{"formula": "PbSi5N8", "sg": "Pm", "xc": "HSE06@PBE", "computed bandgap energy [eV]": 2.79}
{"formula": "tetragonal lithium calcium antimonide LiCaSb", "sg": "P4/nmm", "case": "+3% biaxial strain in (001), no Poisson relaxation", "xc": "GW (G₀W₀@PBE)", "computed bandgap energy [eV]": 1.84}
{"formula": "orthorhombic O₆Si₂Ti", "sg": "C222", "case": "-3% isotropic strain within the (001) plane", "xc": "LDA", "computed bandgap energy [eV]": 4.06}
{"formula": "Li2GeS3", "sg": "Cc", "xc": "HSE06@PBE", "computed bandgap energy [eV]": 3.42}
{"formula": "hexagonal hafnium disulfide", "sg": "P6₃mc", "measured": "HfS2 (1T layered, P-3m1): band gap = 2.0 eV", "xc": "PBE0@PBE", "computed bandgap energy [eV]": 2.52}
{"formula": "orthorhombic ordered Hf₀.₅Ti₀.₅Si", "sg": "Pmn2₁", "xc": "r2SCAN", "computed bandgap energy [eV]": 0.00}
{"formula": "ScY2AlO6", "sg": "P-6m2", "xc": "PBEsol", "computed bandgap energy [eV]": 3.13}
{"formula": "Mo3Ru6Co", "sg": "P3m1", "case": "-2.25% biaxial strain in the (0001) plane", "xc": "r2SCAN", "computed bandgap energy [eV]": 0.00}
{"formula": "InB3N2As2", "sg": "R3m", "case": "at 12 GPa", "xc": "LDA", "remark": "doubtful: so small a gap may close between the k-points", "computed bandgap energy [eV]": 0.06}
{"formula": "alpha-quartz silica", "sg": "P3₂21", "case": "+2% uniaxial deformation along [0001], cell otherwise fixed", "measured": "unstrained SiO2 (α-quartz, P3121): band gap = 8.9 eV", "xc": "HSE06@PBE", "computed bandgap energy [eV]": 7.62}
{"formula": "calcite-type strontium carbonate", "xc": "PBE0", "computed bandgap energy [eV]": 7.42}
{"formula": "L12-ordered AgAu₃", "case": "+1% isotropic strain within the (001) plane", "xc": "PBE+SOC", "computed bandgap energy [eV]": 0.00}
{"formula": "rhombohedral Mo-Rh-Ni-Al compound Mo₂RhNiAl₄", "sg": "R-3m", "case": "at a pressure of 8 GPa", "xc": "revPBE", "computed bandgap energy [eV]": 0.00}
{"formula": "Hf2ZrS5Se", "sg": "P3m1", "case": "+0.75% biaxial strain in the (0001) plane", "xc": "HSE06@PBE", "computed bandgap energy [eV]": 1.53}
{"formula": "orthorhombic Ru-Ni-Rh-Al compound Ru₃NiRh₂Al₆", "sg": "Cmmm", "xc": "LDA", "computed bandgap energy [eV]": 0.00}
{"formula": "monoclinic magnesium tin zinc selenide Mg₆SnZnSe₈", "sg": "C2/m", "case": "-3% isotropic strain within the (001) plane", "xc": "HSE06@PBE", "computed bandgap energy [eV]": 0.71}
{"formula": "trigonal indium gallium arsenide In₅GaAs₆", "sg": "P31m", "xc": "HSEsol", "computed bandgap energy [eV]": 0.37}
{"formula": "orthorhombic lead hafnium nitride Pb₃Hf₃N₈", "sg": "Imm2", "xc": "HSE06", "computed bandgap energy [eV]": 0.64}
{"formula": "rhombohedral ordered Hf₀.₅Zr₀.₅O₂", "sg": "R-3m", "case": "at a pressure of 6 GPa", "xc": "HSE06@PBE", "computed bandgap energy [eV]": 5.54}
{"formula": "CeZr", "sg": "R-3m", "case": "+1.5% biaxial strain in the (0001) plane", "xc": "PBE", "computed bandgap energy [eV]": 0.00}
{"formula": "berlinite (AlPO4)", "sg": "P3221", "measured": "AlPO4 (phase not stated): optical gap = 8.1 eV", "xc": "HSE06@PBE", "computed bandgap energy [eV]": 7.61}
{"formula": "hexagonal STeW", "sg": "P-6m2", "case": "+2% uniaxial strain parallel to [1-100]", "xc": "r2SCAN", "computed bandgap energy [eV]": 0.00}
{"formula": "zinc metagermanate ilmenite", "xc": "PBEsol+D3(BJ)", "computed bandgap energy [eV]": 2.27}
{"formula": "ordered In₀.₇₅Ga₀.₂₅Se₀.₇₅S₀.₂₅", "case": "free-standing 2D crystal, +1.2% in-plane biaxial strain", "xc": "HSE06@PBE", "computed bandgap energy [eV]": 2.39}